Na2CdZnP2 (P-6m2); PET-OMat-S (machine-learned potential); bulk modulus: 34 GPa
CaPb2TeO6 (C2/m); DFT-r2SCAN; volume: 14 Å³ per atom
Y2WMo (P4mm); DFT-r2SCAN; density: 8.213 g/cm³; mean distance to the nearest neighbour: 2.877 Å; lattice constant a: 3.296 Å; lattice constant c: 8.515 Å; mean distance from the Y site to its 13 nearest neighbours: 3.430 Å
In4PBiSb2 (Amm2); DFT-HSE06; volume: 33 Å³ per atom
Mg2SeTe (R-3m); AM05; hole mass (harmonic mean over directions): 0.298 m_e
GaAl2N3 (Cmc2_1), lattice parameters set to InAl2N3 values; evGW0@r²SCAN; calculated band gap: 4.4 eV [measured: GaAl2N3 (alloy, P63mc): band gap = 4.87 eV (film, optical transmittance and reflectance)]
CsCl-type PdLi (Pm-3m); DFT-r2SCAN; density of states within about 0.2 eV of the Fermi level: 0.304 states/eV per atom; mean Fermi velocity: 8.080 10⁵ m/s
YScCu2Te4 (P2/m); DFT-PBEsol; bulk modulus: 48 GPa
KTaF6 (Fm-3m); DFT-PBEsol; Poisson's ratio (Hill average): 0.343
Li2AgAuHfS4 (I222); DFT-r2SCAN; volume: 22 Å³ per atom
Heusler NbRu2Ga; WC; density of states within about 0.4 eV of the Fermi level: 0.130 states/eV per atom
Be2CuGaS4 (I-42m); PET-MAD-S 1.6 (machine-learned potential); formation energy: -1.0 eV per atom
LaCo (R-3m); HSEsol; calculated band gap: 0.0 eV
HfAu4Al3 (P4/mmm); DFT-PBEsol; formation energy: -0.4 eV per atom
Ta3Mn2Fe (P4/mmm); DFT-PBEsol; net magnetic moment: 0.1 μB per atom
Ti2Si2O7 (C2/m); DFT (LDA); net magnetic moment: 0.1 μB per atom
NbTiGe2 (P2/m); r²SCAN+SOC; formation energy: -0.4 eV per atom
LaFClI (R3m), -1.5% biaxial strain in the (0001) plane; HSE06+D3; lattice constant a: 4.162 Å; lattice constant c: 22.20 Å; density: 4.790 g/cm³; mean distance to the nearest neighbour: 2.770 Å; shortest distance from Cl to its first shell of neighbours: 2.959 Å; longest distance from Cl to its first shell of neighbours: 2.965 Å
TbRu2B2 (I4/mmm), -0.5% uniaxial strain along [110]; DFT-PBEsol; mean transverse strain: 0.050 %
Y3RuZn2 (P4/mmm); SevenNet-0 (machine-learned potential); bulk modulus: 75 GPa
Pb2Ge2PAs3 (C2); DFT-r2SCAN; volume: 26 Å³ per atom
LuHgOS (Cmme); SevenNet-0 (machine-learned potential); lowest optical phonon at the zone centre (negative if imaginary): -83.29 cm⁻¹
Rb3AsO4 (P6_3); SevenNet-0 (machine-learned potential); volume: 27 Å³ per atom
SiGe4C (P3m1); DFT-r2SCAN; density: 4.885 g/cm³; mean distance to the nearest neighbour: 2.208 Å; lattice constant a: 3.749 Å; lattice constant c: 9.233 Å; mean distance from the Si site to its 4 nearest neighbours: 2.350 Å